Calculated properties

r2SCAN0 run on AgZnInSe₃ (space group Cm) finished: calculated max. energy gap near E_F = 1.899 eV, calculated ε(lowest unoccupied) − ε(highest occupied) = 1.899 eV
evGW@r2SCAN run on Cu₂SiS₃ (space group Cmc2₁), substitutional vanadium impurity at the Si site, 1 of 6 replaced (remark: doubtful) finished: calculated max. energy gap near E_F = 1.184 eV; vs lab value: undoped Cu2SiS3 (Cc): band gap 2.56 eV (powder)
DD-RSH-CAM run on ordered Ga₀.₆₂₅Al₀.₃₇₅As (space group P4̄m2) finished: calculated max. energy gap near E_F = 1.913 eV, calculated ε(lowest unoccupied) − ε(highest occupied) = 1.913 eV
optB88-vdW run on SnZrO3 (space group R-3), neutral O vacancy, 40-atom cell finished: calculated max. energy gap near E_F = 1.202 eV, calculated ε(lowest unoccupied) − ε(highest occupied) = 0.819 eV
TASK run on Ag2HgSnS2Se2 (space group C2), Te substituting for Se, 1 in 8 finished: calculated max. energy gap near E_F = 0.513 eV, calculated ε(lowest unoccupied) − ε(highest occupied) = 0.513 eV
SCAN+rVV10 run on monoclinic CaGe₂O₅, substitutional Ir impurity at the Ca site, 1 of 4 replaced (remark: doubtful) finished: calculated max. energy gap near E_F = 1.476 eV
DFT (r2SCAN) run on Pb₇S₅Se₂ (space group P1̄), substitutional Bi impurity at the Pb site (site 1 of 4), 1 of 14 replaced finished: calculated max. energy gap near E_F = 0.578 eV, calculated ε(lowest unoccupied) − ε(highest occupied) = 0.000 eV
hybrid DFT (HSE06) run on ordered W₀.₂₅Mo₀.₇₅SeTe (space group Pmm2), neutral Se-on-Te antisite (next to 1 Mo and 2 W), 24-atom supercell finished: calculated max. energy gap near E_F = 1.238 eV, calculated ε(lowest unoccupied) − ε(highest occupied) = 1.238 eV
vdW-DF-C09 run on Ag₂VPO₆ (space group C2/m), substitutional Hf impurity at the vanadium site, 1 of 4 replaced finished: calculated max. energy gap near E_F = 1.176 eV, calculated ε(lowest unoccupied) − ε(highest occupied) = 0.019 eV
hybrid DFT (HSE06) run on CuIn₃As₂Se₂ (space group P4̄m2), neutral As-on-Cu antisite, 32-atom supercell finished: calculated max. energy gap near E_F = 0.407 eV, calculated ε(lowest unoccupied) − ε(highest occupied) = 0.000 eV
hybrid DFT (HSE06) run on Sr₂CuF₆ (space group Cmce), neutral F-site vacancy (3-fold site), 36-atom supercell finished: calculated max. energy gap near E_F = 1.719 eV, calculated ε(lowest unoccupied) − ε(highest occupied) = 1.564 eV, total spin magnetic moment of the cell = 3 μB, maximum local spin moment = 0.825 μB
hybrid DFT (HSE06) run on SiO2 (space group P6322), Br substituting for O (site 1 of 2), 1 in 24 finished: calculated max. energy gap near E_F = 3.875 eV, calculated ε(lowest unoccupied) − ε(highest occupied) = 1.881 eV, total spin magnetic moment of the cell = 1 μB, maximum local spin moment = 0.188 μB; vs lab value: undoped SiO2 (phase not stated): band gap 8.8 eV (approximate value)
DD-RSH-CAM run on lutetium(III) phosphate (space group I4₁/a), neutral Lu-site vacancy, 24-atom supercell finished: calculated max. energy gap near E_F = 6.229 eV, calculated ε(lowest unoccupied) − ε(highest occupied) = 2.625 eV, total spin magnetic moment of the cell = 3 μB, maximum local spin moment = 0.616 μB; vs lab value: undoped LuPO4 (I41/amd): band gap 8.27 eV (approximate)
rev-vdW-DF2 run on SrCaSSe (space group R3m) finished: calculated max. energy gap near E_F = 2.088 eV, calculated ε(lowest unoccupied) − ε(highest occupied) = 2.088 eV
hybrid DFT (HSE06) run on ordered Si₀.₅Ge₀.₅ (space group R3) finished: calculated max. energy gap near E_F = 0.932 eV, calculated ε(lowest unoccupied) − ε(highest occupied) = 0.932 eV; vs lab value: Si0.5Ge0.5 (alloy, amorphous): optical gap 1.43 eV (film, hydrogenated a-Si,Ge:H, about 50 at.% Ge, magnetron sputtered, Tauc plot)
hybrid DFT (HSE06) run on GaSF, substitutional I impurity at the S site in a sheet, 1 of 12 replaced finished: calculated max. energy gap near E_F = 4.041 eV, maximum local spin moment = 0.023 μB
hybrid DFT (HSE06) run on beta-trisilicon tetranitride (space group P6₃/m), substitutional Ir impurity at the Si site, 1 of 18 replaced finished: calculated max. energy gap near E_F = 1.743 eV, calculated ε(lowest unoccupied) − ε(highest occupied) = 1.743 eV, total spin magnetic moment of the cell = 1 μB, maximum local spin moment = 0.402 μB; vs lab value: undoped Si3N4 (amorphous): band gap 5.0 eV (298 K)
hybrid DFT (HSE06) run on 3R-copper indium oxide, substitutional Ru impurity at the Cu site, 1 of 7 replaced finished: calculated max. energy gap near E_F = 0.609 eV, calculated ε(lowest unoccupied) − ε(highest occupied) = 0.609 eV, total spin magnetic moment of the cell = 3 μB, maximum local spin moment = 1.750 μB
WC run on wurtzite-stannite MgCu₂SiS₄, substitutional Nb impurity at the Cu site, 1 of 8 replaced (remark: doubtful) finished: calculated max. energy gap near E_F = 0.471 eV; vs lab value: undoped MgCu2SiS4 (Pmn21): band gap 3.2 eV (powder, UV/Vis/NIR diffuse reflectance)
hybrid DFT (HSE06) run on tetragonal strontium molybdate(VI), substitutional Gd impurity at the Sr site, 1 of 4 replaced finished: calculated max. energy gap near E_F = 4.238 eV, calculated ε(lowest unoccupied) − ε(highest occupied) = 0.000 eV, total spin magnetic moment of the cell = 8 μB, maximum local spin moment = 6.871 μB
hybrid DFT (HSE06) run on La₂GeMoO₈ (space group I4̄), neutral O-site vacancy (next to 1 Ge), 24-atom supercell finished: calculated max. energy gap near E_F = 1.863 eV, calculated ε(lowest unoccupied) − ε(highest occupied) = 1.863 eV
DFT (r2SCAN) run on strontium hafnium oxide (space group Pnma), substitutional P impurity at the O site (site 1 of 2), 1 of 24 replaced finished: calculated max. energy gap near E_F = 2.250 eV, calculated ε(lowest unoccupied) − ε(highest occupied) = 0.873 eV; vs lab value: SrHfO3 (Pnma): band gap 6.1 eV (film, spectroscopic ellipsometry)
hybrid DFT (HSE06) run on Ga₆AlP₇ (space group I4̄m2), substitutional In impurity at the Ga site (site 1 of 3), x_In = 8.33% finished: calculated max. energy gap near E_F = 2.205 eV, calculated ε(lowest unoccupied) − ε(highest occupied) = 2.205 eV
HSE03 run on LiH3O2 (space group C2/m), N substituting for O (3-fold site), 1 in 16 finished: calculated max. energy gap near E_F = 4.984 eV, calculated ε(lowest unoccupied) − ε(highest occupied) = 0.246 eV, total spin magnetic moment of the cell = 1 μB, maximum local spin moment = 0.329 μB